Computed values

monoclinic LaYFe2CGe2 in No. 8; PET-OMat-S (machine-learned potential); volume: 17.3 Å3/atom
Cs2MgCdP2 in P-4m2; PET-OMat-S (machine-learned potential); second-order elastic constant C44: 10.34 GPa; Hill-averaged Poisson ratio: 0.221; polycrystalline P-wave velocity: 3.161 km s⁻¹; transverse wave speed cT in a polycrystalline solid: 1.891 km s⁻¹; Debye temperature from elastic constants: 199.4 K
trigonal ZrV2SiC4 in No. 156; r2SCAN; mass density: 4.585 g/cm^3; mean distance to the closest neighbouring atom: 1.945 Å; lattice constant a: 3.345 Å; unit-cell edge length c: 10.06 Å; first-shell ⟨d⟩ at the V site: 1.942 Å
LaCmBr3Cl3 in P-6, +3% uniaxial strain along [11-20]; MVS; net magnetization: 0.88 μB/atom
tetragonal Na2AlH5 in No. 123; r2SCAN; formation energy: -0.21 eV/atom
vacancy-ordered double perovskite Cs2PtCl6 in Fm-3m, +1.6% uniaxial strain along [110]; vdW-DF3-opt1 (remark: doubtful); electron band mass: 0.72 mₑ
orthorhombic Ba4Ga3Pb in No. 25; MACE-MPA-0 (machine-learned potential); formation energy: -0.42 eV/atom
cubic Zr4Co7Ge6 in No. 229; WC; density of electronic states g(E) within roughly 0.4 eV on either side of the Fermi level: 0.565 states/eV per atom
trigonal Hf3Ti2Se7Te3 in No. 156; r²SCAN+rVV10; density of electronic states g(E) within roughly 0.4 eV on either side of the Fermi level: 0.301 states/eV per atom
triclinic C8H8ClNO6 in No. 2; HSE06+D3; lattice constant a: 4.985 Å; lattice parameter b: 8.401 Å; unit-cell edge length c: 12.35 Å; mass density: 1.714 g/cm^3; mean distance to the closest neighbouring atom: 1.166 Å; shortest H–X distance (X in the first shell): 0.987 Å
monoclinic Ba2BiTaO6, +1% [100] uniaxial strain; PBEsol; lattice constant a: 10.49 Å; lattice parameter b: 6.000 Å; unit-cell edge length c: 6.101 Å; mass density: 8.097 g/cm^3; mean distance to the closest neighbouring atom: 2.161 Å; shortest O–X distance (X in the first shell): 1.996 Å
orthorhombic vanadium dioxide (VO2) in No. 63, ε_biax = +0.75% in the (001) plane; r2SCAN; spin polarisation of the electronic states near the Fermi level: 99.93 %; highest spin moment of any atom: 1.743 μ_B
La2YSbP in Pmc21; r2SCAN; formation energy: -1.31 eV/atom
Zn6SSeTe4 in Cm; PET-MAD-S 1.6 (machine-learned potential) (remark: without LO-TO splitting); highest-frequency Γ mode without LO–TO splitting: 318 cm^-1
VMo2TaSe8 in P3m1, +1.5% uniaxial strain along [11-20], other dimensions held; LDA; net magnetization: 0.07 μB/atom
tetragonal cesium strontium bromide (CsSrBr3) in No. 127; HSE06; computed energy band gap: 5.54 eV
Ni3GeSe4 in Pc; HSE06 (remark: doubtful: it includes the strain energy of another functional's geometry); ΔE vs. I-42m order: 19.28 meV atom⁻¹
trigonal Ru2Co7Ni in No. 156, at 20 GPa; PBEsol; density of electronic states g(E) within roughly 0.2 eV on either side of the Fermi level: 0.999 states/eV per atom; spin polarisation of the electronic states near the Fermi level: -21.59 %; highest spin moment of any atom: 1.564 μ_B
monoclinic Sn3Zn3SeTe5 in No. 10; r2SCAN; average Sn-site bond length (6 nearest neighbors): 3.080 Å
trigonal PdRu6Sn4 in No. 156; PBEsol; formation energy: 0.10 eV/atom
rutile molybdenum dioxide, ε_biax = +1.5% in the (110) plane; r2SCAN; lattice constant a: 4.653 Å; unit-cell edge length c: 3.236 Å; mass density: 6.066 g/cm^3; mean distance to the closest neighbouring atom: 2.011 Å; shortest Mo–X distance (X in the first shell): 1.990 Å; maximum distance from Mo to its first-shell neighbors: 2.072 Å; vs experiment: unstrained MoO2 (P21/c): density = 6.47 g/cm³ (given as specific gravity); unstrained MoO2 (P42/mnm): a = 4.847, c = 2.814 Å (diffraction)
rhombohedral AgCuBr6 in No. 148; vdW-DF3-opt2; density of electronic states g(E) within roughly 0.2 eV on either side of the Fermi level: 1.242 states/eV per atom
Pb2Hf2ZrO8 in C2/m, at 20 GPa; r2SCAN; mh* (harmonic average over directions): 0.763 mₑ; median photon energy hν for optical transitions: 7.998 eV
ZrMo2Se4Te2 in Cm, +3% biaxial strain in the (010) plane; HSE06; computed energy band gap: 0.00 eV